{"formula": "Ti2VAl", "sg": "Fm-3m", "xc": "PBE", "maximum atomic magnetic moment μ_max [μ_B]": 1.20, "net magnetization [T]": 0.25, "spin polarization ratio at the Fermi energy (absolute value) [%]": 54, "energy change from FM to the most stable non-FM ordering [meV per magnetic atom]": 55}
{"formula": "La4Co2O9", "sg": "P2", "xc": "r2SCAN+U", "maximum atomic magnetic moment μ_max [μ_B]": 2.93, "net magnetization [T]": 0.00, "energy change from FM to the most stable non-FM ordering [meV per magnetic atom]": -19}
{"formula": "UNbO4Cl2", "sg": "P-1", "xc": "r2SCAN+rVV10", "maximum atomic magnetic moment μ_max [μ_B]": 0.81, "net magnetization [T]": 0.00, "energy change from FM to the most stable non-FM ordering [meV per magnetic atom]": -1}
{"formula": "epsilon-Fe5Al8", "xc": "r2SCAN", "remark": "the magnetic order is undecided", "maximum atomic magnetic moment μ_max [μ_B]": 2.18, "spin polarization ratio at the Fermi energy (absolute value) [%]": 16}
{"formula": "RaNiMn2O6", "sg": "P-31m", "xc": "r2SCAN", "remark": "the magnetic order is undecided", "maximum atomic magnetic moment μ_max [μ_B]": 2.54, "net magnetization [T]": 0.34, "energy change from FM to the most stable non-FM ordering [meV per magnetic atom]": -28}
{"formula": "SrV8O20", "sg": "P2", "xc": "HSE06", "maximum atomic magnetic moment μ_max [μ_B]": 0.67, "net magnetization [T]": 0.00}
{"formula": "ScCrF5", "sg": "C2/c", "xc": "r2SCAN+U", "maximum atomic magnetic moment μ_max [μ_B]": 3.07, "net magnetization [T]": 0.00, "energy change from FM to the most stable non-FM ordering [meV per magnetic atom]": -19}
{"formula": "PdReCl6", "sg": "P-31c", "xc": "r2SCAN+rVV10", "maximum atomic magnetic moment μ_max [μ_B]": 1.75, "net magnetization [T]": 0.00}
{"formula": "VMoO5", "sg": "P4/n", "xc": "r2SCAN", "maximum atomic magnetic moment μ_max [μ_B]": 0.61, "net magnetization [T]": 0.00, "energy change from FM to the most stable non-FM ordering [meV per magnetic atom]": -28, "experiment": "ordered moment = 0.41 μB (for V, 2 K, neutron powder diffraction)"}
{"formula": "Mn2CoNi", "sg": "Pm-3m", "xc": "r2SCAN", "maximum atomic magnetic moment μ_max [μ_B]": 3.40, "net magnetization [T]": 2.20, "spin polarization ratio at the Fermi energy (absolute value) [%]": 83, "energy change from FM to the most stable non-FM ordering [meV per magnetic atom]": 158}
{"formula": "GdOsB2", "sg": "Pnma", "xc": "r2SCAN", "maximum atomic magnetic moment μ_max [μ_B]": 6.97, "net magnetization [T]": 1.59, "spin polarization ratio at the Fermi energy (absolute value) [%]": 4, "energy change from FM to the most stable non-FM ordering [meV per magnetic atom]": 11}
{"formula": "cobalt(I) fluoride", "sg": "Fm-3m", "xc": "r2SCAN+U", "maximum atomic magnetic moment μ_max [μ_B]": 1.94, "net magnetization [T]": 0.00, "spin polarization ratio at the Fermi energy (absolute value) [%]": 0.0, "energy change from FM to the most stable non-FM ordering [meV per magnetic atom]": -5}